Simulation summary

Measurements on ScN (Fm-3m) find a band gap of 0.9 eV.
Task: estimate the HSE06 result for scandium(III) nitride [P-6m2, #187].
Answer: calculated band gap 0.9 eV

Q: What does HSE06 give for SrAsH [P21/m] (+1.6% biaxial strain in the (010) plane, other dimensions held)?
A: The calculated band gap is 1.3 eV.

Task: estimate the PBEsol result for ZrCo2As2 [I4/mmm, #139].
Answer: elastic constant C13 139.9 GPa, elastic constant C33 247.1 GPa, elastic constant C44 34.27 GPa, largest spin moment on one atom 0.564 μB, Poisson's ratio (Hill average) 0.361 and longitudinal speed of sound in a polycrystal 5.377 km/s

Q: What does r2SCAN give for SrCa2In2As4 [C2/m] (remark: without LO-TO splitting)?
A: The highest zone-center phonon is 225 cm⁻¹.

Task: estimate the GFN1-xTB (tight binding) result for ordered Ga0.8Al0.2P0.8Sb0.2 [Imm2, #44] (-1% biaxial strain in the (001) plane) (remark: without LO-TO splitting).
Answer: highest zone-center phonon 426 cm⁻¹

Q: What does HISS give for Sc2LaNi [P4mm, #99]?
A: The calculated band gap is 0.0 eV.

Task: estimate the HSE06 result for LiAg2Al3O6 [C2/m] (on the lattice of LiAg2Ga3O6).
Answer: calculated band gap 3.1 eV

In the lab, EuMnSbF (P4/nmm) shows a volume of 21.93 Å³/atom (293 K, diffraction).
Q: What does PBEsol give for EuMnSbF [Pmmn, #59]?
A: The volume is 20 Å³ per atom.

Q: What does PBEsol+D3 give for Ba3Sb2O8 [R-3m, #166]?
A: The volume is 17 Å³ per atom.

Q: What does r2SCAN give for Ta4GeC2P [P-6m2]?
A: The density is 12.80 g/cm³, the mean distance to the nearest neighbour is 2.314 Å, the lattice constant a is 3.286 Å, the lattice constant c is 11.81 Å and the mean distance from the Ta site to its 3 nearest neighbours is 2.216 Å.

Q: What does SevenNet-l3i5 (machine-learned potential) give for ScBi3S6 [R-3, #148]?
A: The bulk modulus is 47 GPa.

Q: What does HSE06+BSE give for potassium hexafluorobromate(V) [R-3, #148] (on the lattice of KClF6)?
A: The binding energy of the lowest direct exciton is 2.511 eV, the energy of the lowest bright exciton is 3.409 eV and the refractive index at 589 nm with excitons is 1.798.